Calculations on Ni2Cu2Zn [R-3m, #166] with DFT-HSE06 yield a formation energy per atom of 0.00 eV/atom.

With PBEsol+D3, we obtain for Cd8SeTe7 [R3m] (remark: doubtful: it includes the strain energy of another functional's geometry) a formation energy per atom of -0.21 eV/atom.

With WC, we obtain for Zr3NbIn2C2 [P3m1] (remark: doubtful: it includes the strain energy of another functional's geometry) a formation energy per atom of -0.74 eV/atom.

With DFT-r2SCAN, we obtain for Al8P7As [Fmm2] a formation energy per atom of -0.73 eV/atom.

Calculations on Co2Al3 [P-3m1, #164] with SevenNet-0 (machine-learned potential) yield a formation energy per atom of -0.56 eV/atom.

With DFT-PBEsol, we obtain for HfTa2W8 [C2/m, #12] a formation energy per atom of -0.04 eV/atom.

With DFT-HSE06, we obtain for AlPO4 [P6222] a formation energy per atom of -2.84 eV/atom. In experiments on AlPO4 (phase not stated), the formation enthalpy is -1733.8 kJ/mol (single crystal, 298 K).

Calculations on ScCu5Sb [P4/mmm, #123] with PBEsol+SOC yield a formation energy per atom of 0.06 eV/atom.

Calculations on HfTiPt10 [C2/m, #12] with SevenNet-l3i5 (machine-learned potential) yield a formation energy per atom of -0.72 eV/atom.

With PET-OMat-S (machine-learned potential), we obtain for chalcopyrite AgInTe2 a formation energy per atom of -0.30 eV/atom. In experiments on it, the formation enthalpy is -115.1 kJ/mol (powder, 298 K, solid-state EMF at 420-489 K).

With MACE-MPA-0 (machine-learned potential), we obtain for CdScBi [P4/nmm] a formation energy per atom of -0.34 eV/atom.

Calculations on SrAuZnAs2 [I-4m2] with MS2 (remark: doubtful: it includes the strain energy of another functional's geometry) yield a formation energy per atom of -0.52 eV/atom.

Calculations on BeCdHg4Zn2Te8 [Cm, #8] with DFT-r2SCAN yield a formation energy per atom of -0.32 eV/atom.

With SevenNet-l3i5 (machine-learned potential), we obtain for LaCuSeSO8 [P3m1, #156] a formation energy per atom of -1.46 eV/atom.

Calculations on In2Sn [Fm-3m, #225] with DFT-PBEsol yield a formation energy per atom of 0.06 eV/atom.

With RPA@r2SCAN, we obtain for Na2TlPO4 [I-42m, #121] a formation energy per atom of -2.13 eV/atom.